DFT results

crystal  space group  case  theory  remark  result  experimental value
ordered Ga0.5In0.5N  P3m1  -  MACE-MPA-0 (machine-learned potential)  without LO-TO splitting  maximum zone-center phonon frequency (no LO-TO splitting) 634 1/cm  -
VPtTe4  P2/m  -  vdW-DF-cx  -  magnetic moment 0.3 Bohr magnetons per atom  -
zincblende gallium monoarsenide  F-43m  -  PBEsol0  -  calculated bandgap 1.7 eV  band gap = 1.42 eV (zincblende, 300 K, spectroscopic ellipsometry)
WAl3N4  P-6m2  -  GGA-PBE  -  volume per atom 9 Å³/atom  -
PtNiSi2  Pmn21  -  GGA-PBEsol  -  unit cell dimension a 3.499 Å; unit-cell edge length b 5.340 Å; lattice parameter c 5.755 Å; D_calc 9.572 g/cc; average nearest-neighbour interatomic distance 2.345 Å  -
LiCdF3  Pm-3m  -  r²SCAN  -  volume per atom 10 Å³/atom  -
Ca2TiZrO6  P4/mmm  at 8 GPa  GGA-PBEsol  doubtful  directionally averaged hole effective mass (harmonic mean) 1.214 m₀  -
CoPtSi2  P21  -2% biaxial strain in the (001) plane  GGA-PBE  -  maximum distance from Pt to its first-shell neighbors 3.073 Å; perpendicular strain ε_⊥ along the (001) normal 3.719 %  -
ordered GaTe0.125Se0.875  P3m1  -  r2SCAN+rVV10  -  calculated smallest direct gap 0.933 eV  -
ordered W0.5Mo1.5N  Imm2  -  GGA-PBE  -  volume per atom 12 Å³/atom  -
AuIn4  Ccce  -  MACE-MPA-0 (machine-learned potential)  -  volume per atom 26 Å³/atom  -
Cs2PbCdBr6  Pmm2  +2.4% uniaxial strain along [010]  LDA  -  maximum distance from Pb to its first-shell neighbors 2.983 Å; mean strain normal to the load axis -0.499 %  -